Crystal  Symmetry  System  Functional  Remark  Result  observed
4H-carborundum  P63mc  ε_[11-20] = +1.6%, uniaxial  MEAM (force field)  -  average volume per atom 10.4 Å3/atom  unstrained SiC (R3m): volume = 10.35 Å³/atom (diffraction)
hexagonal indium sesquioxide  P63/mmc  -  LC-ωPBE+SOC  -  average volume per atom 13.1 Å3/atom  In2O3 (R-3c): volume = 12.61 Å³/atom (diffraction)
RbClF6  R-3m  on the lattice of RbBrF6  r2SCAN meta-GGA  -  lowest zone-centre optic mode frequency (negative when imaginary) -30.00 1/cm; average ε_∞ 2.314; static refractive index n(0) averaged over directions 1.521; n_e − n_o 0.029  -
tetragonal CsKLi2Se2  P4mm  -  PET-MAD-S 1.6 (machine-learned potential)  -  B_0 17 GPa  -
rhombohedral ZrTi3Te8  R-3m  ε_[1-100] = -1%, uniaxial  r2SCAN+D3(BJ)  -  average volume per atom 28.8 Å3/atom  -
monoclinic YTlS2  C2/m  -  GGA-PBEsol  -  lattice constant a 6.860 Å; b lattice parameter 3.962 Å; cell length c 7.717 Å; crystallographic density D_x 5.925 g cm⁻³; avg. NN distance r_NN 2.839 Å; average distance from S to its 6 nearest neighbors 2.950 Å  -
monoclinic zirconium trisulphide  P21/m  ε_[100] = +0.75%, uniaxial  MACE-MPA-0+D3(BJ) (machine-learned potential)  without LO-TO splitting  highest-frequency Γ mode without LO–TO splitting 492 1/cm  unstrained ZrS3 (monoclinic ZrS3 type, P21/m): highest zone-centre phonon = 527 cm⁻¹ (Raman spectroscopy)
orthorhombic MgCdSSe  Pmm2  -0.8% isotropic strain within the (010) plane  r2SCAN meta-GGA  -  distance from magnesium to the furthest atom in its first coordination sphere 2.554 Å; relative change in the (010) interplanar spacing 0.787 %  -
rhombohedral HInS2  R3m  -  DSH  -  computed smallest direct gap 3.905 eV  -
tetragonal Cs3AgAuI  I4/mmm  -  MACE-MPA-0+D3(BJ) (machine-learned potential)  -  polycrystalline transverse sound velocity 1.146 km/s; θ_D from elastic constants 109.0 K  -
rhombohedral Hg5Se3Te2  R3m  -  HSEsol+SOC  -  computed E_g 0.00 eV  -
trigonal Hg8S5Te3  P3m1  -  Stillinger-Weber (force field)  -  second-order elastic constant C44 16.97 GPa; ν_H 0.359; v_L (polycrystal) 3.094 km/s; polycrystalline transverse sound velocity 1.450 km/s; θ_D from elastic constants 160.2 K  -
rhombohedral In3Te4  R-3m  -  HSE06+D3(BJ)  -  computed E_g 0.00 eV  -
cubic TaOs2In  Fm-3m  -  GGA-PBEsol  without LO-TO splitting  highest-frequency Γ mode without LO–TO splitting 198 1/cm  -
L12 Ni3In  -  ε_[110] = -1%, uniaxial  PBEsol+DMFT  -  highest long-lived on-site d-electron moment in the paramagnetic (PM) phase 0.203 μ_B; maximum equal-time d-shell moment 1.001 μ_B; mass enhancement factor 1.891  -
TiRhCu2  I4/mmm  -  SCAN+rVV10  -  computed E_g 0.00 eV  -